Computed values

* Ge2Sb2Te5 (space group #8): DFT (PBEsol) V/N 29.9 Å³/atom
* Sn3S2Se (space group #164): MACE-MPA-0 (machine-learned potential) V/N 26.0 Å³/atom
* TaVO5 (space group #10): MACE-MPA-0 (machine-learned potential) V/N 12.0 Å³/atom [lab value: TaVO5 (Pnma): volume 16.19 Å³/atom (diffraction)]
* BaCaTi2O6 (space group #6): rigid-ion Morse (force field) (remark: doubtful) V/N 12.1 Å³/atom
* PbGa2O4 (space group #9): DFT (PBEsol) V/N 15.1 Å³/atom [lab value: PbGa2O4 (P1): volume 15.07 Å³/atom (diffraction)]
* NaCl-type AgI: PET-OMAD-S (machine-learned potential) V/N 26.8 Å³/atom [lab value: AgI (P6mm): volume 34.45 Å³/atom (diffraction)]
* BaSrZr2S6 (space group #187), under 2 GPa: DFT (PBE) V/N 24.3 Å³/atom
* Hf2ZrTi2N5 (space group #139), -0.75% (001) biaxial strain: DFT (PBEsol) V/N 10.6 Å³/atom
* Cu2InGaSe4 (space group #82), -2% (001) biaxial strain: DFT-LDA V/N 22.3 Å³/atom
* Ga2Al5As7 (space group #5), ordered C2 structure with 43% unlike-atom pairs: MACE-MPA-0+D3(BJ) (machine-learned potential) V/N 22.8 Å³/atom
* Cd2SeTe (space group #115): rev-vdW-DF2 V/N 32.8 Å³/atom
* WNi2Al (space group #225): WC V/N 12.6 Å³/atom